sulvanite-type Cu3TaTe4: calculated and measured properties

Lattice constant a: calculated: r2SCAN meta-GGA 5.961 Å; DFT (PBEsol) 5.863 Å; DFT (PBE) 6.012 Å | lab: 5.93 Å (X-ray diffraction); 5.928 Å (powder, X-ray diffraction)